Simulation summary

1. PaReO6 (Fd-3m): DFT (r2SCAN) E_f -2.6 eV/atom
2. PtBe (P4/mmm), (100) surface: DFT-PBE work function φ 4.7 eV
3. monoclinic Tb2W2Si2C (C2/m): DFT (r2SCAN) E_f -0.3 eV/atom
4. monoclinic Hg2PCl2 (C2/m): hybrid DFT (HSE06) calculated smallest valence-to-conduction band separation at the same k-point 3.21 eV
5. Br–Ge4–CN compressed by 1.5% and charged with 19×10¹² excess electrons per cm²: Quantum ESPRESSO (PBE, charged gate) Stark contribution to the band-gap shift 7 meV, capacitance-equivalent oxide thickness 1.38 nm
6. TiP2 (C2/m): DFT (r2SCAN) V/N 15 Å^3/atom
7. H|Ge3|H at −1% strain with 6×10¹² electrons per cm²: our DFT code (LDA, rigid bands) Stark contribution to the band-gap shift -14 meV, V_g 1.15 V, capacitance-equivalent oxide thickness 2.22 nm
8. 20 µm film of 4H-polytype B2AsP doped to 7 × 10¹⁵ per cm³: VASP (mBJ) (remark: an upper limit) log10(J_tunnel) at V_BR -20 A/cm²
9. Ca3La8N9H2 (C2/m): r2SCAN+rVV10 mass per unit volume 5.77 g/cm^3, E_compound − E_competing phases 10 meV atom⁻¹, E_coh 5.39 eV/atom, D(E_F) 0.16 per eV per atom
10. orthorhombic Cs3LuAs2 (Ibam): DFT (r2SCAN) E_f -0.9 eV/atom
11. Si: the Si(001) surface with 1 Cl and 2 H added, structure 2792e0: our DFT code (PBEsol) ΔE vs. initial structure -5.93 eV
12. α-Dy2S3: hybrid DFT (HSE06) (remark: 4f levels left out) calculated VBM–CBM gap 1.5 eV; vs lab value: band gap = 1.77 eV (orthorhombic)
13. monoclinic InNbO4: r2SCAN+rVV10 magnetic moment 0.0 Bohr magnetons per atom
14. monoclinic NbTe2I2 (C2/m): vdW-DF-cx mass per unit volume 6.30 g/cm^3, E_compound − E_competing phases 29 meV atom⁻¹
15. CuGaO2 grown in a hydrogen ambient (10^0 bar, 910 °C, anion share 0.7, Cu share 1) with Mg at a doping level of 10^20.3 cm⁻³ and given a post-growth anneal at 600 °C: our DFT code (r2SCAN) (remark: hydrogen from H2 or its compound with the anion, whichever gives it the lower chemical potential; in holes, at the solubility limit) log10 doping limit (cm⁻³) 21.45
16. K4CdBeO4 (I222): DFT (r2SCAN) magnetic moment 0.0 Bohr magnetons per atom
17. orthorhombic LiAlSe2 (Pna2_1): DD-RSH-CAM with spin-orbit coupling calculated VBM–CBM gap 4.9 eV; vs lab value: band gap = 3.6 eV (powder, optical band gap)
18. rhombohedral Ti2Ni2SnSb (R3m), (0001)-oriented surface, NSP calculation: r2SCAN+rVV10 surface energy σ 1.7 J/m^2
19. rhombohedral Sr2BN2Br (R-3m): DFT (r2SCAN) mass per unit volume 3.74 g/cm^3, E_compound − E_competing phases -43 meV atom⁻¹, E_coh 5.06 eV/atom; vs lab value: Sr2BN2Br (trigonal): density = 3.77 g/cm³ (X-ray density)
20. monoclinic Pt2AuBi6 (Cm): r2SCAN+rVV10 E_f -0.1 eV/atom
21. monoclinic Pr2OSe2 (P2_1/c): hybrid DFT (HSE06) (remark: 4f levels left out) calculated smallest valence-to-conduction band separation at the same k-point 2.94 eV
22. Ag Σ5(210) grain boundary with two C atoms: VASP (PBEsol) excess energy per unit grain boundary area -1.15 J/m^2, interface separation work (W_sep) 1.69 J/m^2, excess volume per GB area ΔV/A 0.659 Å
23. tetragonal Eu2Cu4As5 (I4/mmm): DFT (r2SCAN) magnetic moment 0.0 Bohr magnetons per atom
24. rhombohedral ScAlO3 (R-3): DFT (r2SCAN) mass per unit volume 3.97 g/cm^3, E_compound − E_competing phases 69 meV atom⁻¹, E_coh 6.74 eV/atom; vs lab value: ScAlO3 (perovskite, Pnma): density = 4.28 g/cm³
25. Na3FeO4 (C2/m): r2SCAN+U calculated VBM–CBM gap 0.0 eV
26. tetragonal Lu3Zr4Pd8 (I4/mmm): DFT (r2SCAN) V/N 19 Å^3/atom
27. polycrystalline Ag containing 0.2% Sb (grain size 80 nm, Σ5(100) twist boundaries): our DFT code (PBE) with saddles E_a(Ag) at the annealed GB coverage 0.502 eV, solute concentration in the grain interior 0.198 at%, energy change on segregation -0.133 eV
28. Cu with 0.1% Zr, 140 nm grains and Σ5(310) boundaries: DFT-PBE GB self-diffusion activation energy (solute-covered boundary) 1.36 eV, energy change on segregation -1.80 eV
29. GaAs doped to 10^19.08 cm⁻³ with beryllium, grown at 800 °C in 10^−1 bar of hydrogen with the anion chemical potential a fraction 0.37 of the way from the anion-poor to the anion-rich limit, and subsequently annealed at 475 °C: HSE (33% exact exchange) defect and phase energies in mass action chemical-potential supersaturation -0.256 eV
30. trigonal CsCe2N3 (P-3m1): hybrid DFT (HSE06) calculated smallest valence-to-conduction band separation at the same k-point 2.16 eV
31. hexagonal LaB2 (P6/mmm), (11-21)-oriented surface: DFT-PBE work function φ 2.3 eV
32. trigonal GdY2Zn3 (P-3m1): DFT (r2SCAN) calculated VBM–CBM gap 0.0 eV